{"formula": "SiF4 (silicon tetrafluoride)", "sg": "I-43m", "xc": "HSE06+BSE", "exciton binding energy (lowest direct state) [eV]": 3.701, "excitation energy of the lowest-lying bright excitonic state [eV]": 8.155, "refractive index at λ = 589 nm from the Bethe–Salpeter equation": 1.338}
{"formula": "Rb2NaAlF6", "sg": "P-3m1", "xc": "HSE06+BSE", "exciton binding energy (lowest direct state) [eV]": 1.964, "excitation energy of the lowest-lying bright excitonic state [eV]": 6.518, "refractive index at λ = 589 nm from the Bethe–Salpeter equation": 1.390}
{"formula": "BN (boron nitride)", "sg": "Fmm2", "case": "+3% shear strain between [100] and [010]", "xc": "G0W0+BSE", "exciton binding energy (lowest direct state) [eV]": 0.713, "excitation energy of the lowest-lying bright excitonic state [eV]": 5.846, "refractive index at λ = 589 nm from the Bethe–Salpeter equation": 2.088, "measured": "unstrained BN (hexagonal, P63/mmc): exciton binding energy = 150 meV, or 0.15 eV (approximate); unstrained BN (phase not stated): refractive index = 2.117 (at 589 nm, cation coordination 4, mean if anisotropic)"}
{"formula": "NaCaLaBr6", "sg": "P3", "case": "-2.25% biaxial strain in the (11-20) plane, other dimensions held", "xc": "HSE06+BSE", "remark": "doubtful", "exciton binding energy (lowest direct state) [eV]": 0.855, "excitation energy of the lowest-lying bright excitonic state [eV]": 4.144, "refractive index at λ = 589 nm from the Bethe–Salpeter equation": 2.179}
{"formula": "Cs2K3LiF6", "sg": "C2", "xc": "HSE06+BSE", "exciton binding energy (lowest direct state) [eV]": 1.553, "excitation energy of the lowest-lying bright excitonic state [eV]": 5.725, "refractive index at λ = 589 nm from the Bethe–Salpeter equation": 1.492}
{"formula": "MnAlF5", "sg": "Immm", "case": "+2.4% biaxial strain in the (100) plane", "xc": "HSE06+BSE", "exciton binding energy (lowest direct state) [eV]": 2.414, "refractive index at λ = 589 nm from the Bethe–Salpeter equation": 1.400}
{"formula": "scheelite strontium tungstate", "case": "-0.8% uniaxial strain along [110]", "xc": "HSE06+BSE", "exciton binding energy (lowest direct state) [eV]": 1.796, "excitation energy of the lowest-lying bright excitonic state [eV]": 4.606, "refractive index at λ = 589 nm from the Bethe–Salpeter equation": 1.949, "measured": "unstrained SrWO4 (I41/a): refractive index = 1.8618 (at 589 nm, in the basal plane)"}
{"formula": "Li2ScBS4", "sg": "I-4", "xc": "HSE06+BSE", "exciton binding energy (lowest direct state) [eV]": 0.746, "excitation energy of the lowest-lying bright excitonic state [eV]": 3.101, "refractive index at λ = 589 nm from the Bethe–Salpeter equation": 2.428}
{"formula": "NaInGeF6", "sg": "P312", "case": "on the lattice of NaInSnF6", "xc": "HSE06+BSE", "exciton binding energy (lowest direct state) [eV]": 1.124, "excitation energy of the lowest-lying bright excitonic state [eV]": 4.042, "refractive index at λ = 589 nm from the Bethe–Salpeter equation": 1.719}
{"formula": "Ba2AlNbO6", "sg": "Fm-3m", "xc": "HSE06+BSE", "exciton binding energy (lowest direct state) [eV]": 0.787, "refractive index at λ = 589 nm from the Bethe–Salpeter equation": 2.263}
{"formula": "BaHfV2O8", "sg": "P-3m1", "case": "+2% biaxial strain in the (10-10) plane", "xc": "HSE06+BSE", "exciton binding energy (lowest direct state) [eV]": 1.349, "excitation energy of the lowest-lying bright excitonic state [eV]": 3.653, "refractive index at λ = 589 nm from the Bethe–Salpeter equation": 2.040}
{"formula": "Mg3CdO4", "sg": "P-6m2", "case": "on the lattice of Mg3ZnO4", "xc": "HSE06+BSE", "exciton binding energy (lowest direct state) [eV]": 0.542, "excitation energy of the lowest-lying bright excitonic state [eV]": 2.763, "refractive index at λ = 589 nm from the Bethe–Salpeter equation": 1.893}
{"formula": "ScAlCO", "sg": "P63mc", "case": "+1.6% uniaxial strain along [1-100], other dimensions held", "xc": "HSE06+BSE", "exciton binding energy (lowest direct state) [eV]": 0.311, "refractive index at λ = 589 nm from the Bethe–Salpeter equation": 3.027}
{"formula": "CdF2 (cadmium fluoride)", "sg": "P42/mnm", "xc": "HSE06+BSE", "exciton binding energy (lowest direct state) [eV]": 0.811, "refractive index at λ = 589 nm from the Bethe–Salpeter equation": 1.618, "measured": "CdF2 (Fm-3m): refractive index = 1.5726 (at 632.8 nm)"}
{"formula": "NOBrF4", "sg": "I4cm", "case": "at 3 GPa", "xc": "HSE06+BSE", "exciton binding energy (lowest direct state) [eV]": 1.131, "excitation energy of the lowest-lying bright excitonic state [eV]": 2.145}
{"formula": "CaO2 (calcium peroxide)", "sg": "C2/c", "xc": "G0W0+BSE", "exciton binding energy (lowest direct state) [eV]": 2.018, "refractive index at λ = 589 nm from the Bethe–Salpeter equation": 1.813, "measured": "CaO2 (tetragonal, I4/mmm): refractive index = 1.895 (at 589 nm)"}